crystal  symmetry  case  observed  functional  remark  result
Ta<sub>2</sub>MoSe<sub>4</sub>Te<sub>2</sub>  P3m1, #156  -3.6% uniaxial deformation along [11-20]  -  optB88-vdW  -  density of states within about 0.2 eV of the Fermi level 0.663 states/eV per atom
CaY2Au3  P4/mmm  -  -  PET-MAD-S 1.6 (machine-learned potential)  -  volume 23.5 Å³ per atom
Cu4ZrS4  I-42m  +0.8% biaxial strain in the (110) plane  -  DFT-PBEsol  -  energy relative to the unstrained cell 1.096 meV/atom; mean in-plane stress, positive in tension 1.218 GPa
palladium(IV) fluoride  Fdd2, #43  biaxially strained by +2.4% in the (001) plane  unstrained PdF4 (Fdd2): volume = 12.57 Å³/atom (diffraction)  DFT-PBEsol  -  volume 12.9 Å³ per atom
Mg2Be4S3Se3  P3m1  -  -  vdW-DF3-opt2  -  hole mass (harmonic mean over directions) 0.547 m_e
rhombohedral perovskite LaCuO<sub>3</sub>  -  +1.2% uniaxial deformation along [11-20]  -  PBEsol+DMFT  -  largest lasting moment of a d shell in the paramagnet 0.107 μB; largest instantaneous moment of a d shell 0.941 μB; mass enhancement of the quasiparticles 1.318
BaAu<sub>2</sub>SiO<sub>3</sub>Se  P1, #1  -  -  r²SCAN+D3(BJ)-ATM  -  mean electron effective mass 0.49 electron masses
Ti<sub>2</sub>RhN  R-3m, #166  -  -  DFT-PBEsol  -  density of states within about 0.2 eV of the Fermi level 0.799 states/eV per atom; mean Fermi velocity 3.013 10⁵ m/s; Drude plasma energy (mean over directions) 4.509 eV; Drude plasma energy (in the basal plane) 5.071 eV; Drude plasma energy (along c) 3.095 eV; resistivity times mean free path, ρλ (mean over directions) 8.567 10⁻¹⁶ Ω m²
CsKCd<sub>2</sub>Cl<sub>4</sub>Br<sub>2</sub>  I4/mmm, #139  -  -  DFT-HSE06  -  bulk modulus 31 GPa
caesium auride oxide  P6<sub>3</sub>/mmc, #194  -  -  DFT-r2SCAN  -  mean electronic relative permittivity 4.236; long-wavelength refractive index (mean over directions) 2.058
Sr3Ga2As4  C2/m  on the lattice of Sr3In2As4  -  DFT-HSE06  doubtful  calculated smallest direct gap 0.822 eV
La3N2  R-3m  -  -  vdW-DF3-opt1  -  density of states within about 0.2 eV of the Fermi level 0.656 states/eV per atom